α-boron, +2.4% biaxial strain in the (11-20) plane / DFT (PBEsol) / average volume per atom 7.4 Å³/atom; vs measured: unstrained B (R-3m): volume = 7.32 Å³/atom (diffraction)
Ag$_{3}$CuAl$_{2}$ (Amm2, no. 38) / SevenNet-l3i5 (machine-learned potential) / average volume per atom 16.0 Å³/atom
γ-trititanium pentoxide, -3.6% uniaxial strain along [100] / DFT (PBEsol) / average volume per atom 10.3 Å³/atom; vs measured: unstrained Ti3O5 (C2/c): volume = 10.68 Å³/atom (300 K, diffraction)
Pb2CdSnS4 (P4mm), +0.5% biaxial strain in the (001) plane / DFT (PBEsol) / average volume per atom 24.1 Å³/atom
Au1 Cu3 Te2 (#214) / r2SCAN meta-GGA / average volume per atom 19.4 Å³/atom
SrH2S2 (P-3m1) / rVV10 / average volume per atom 21.6 Å³/atom
Ta$_{3}$NbW$_{2}$C$_{3}$ (P3m1, no. 156), P3m1 order with 25% unlike pairs / DFT (PBEsol) / average volume per atom 13.2 Å³/atom
FeCoPtNi (P2/m), +2% biaxial strain in the (100) plane / PET-OMat-S (machine-learned potential) / average volume per atom 12.8 Å³/atom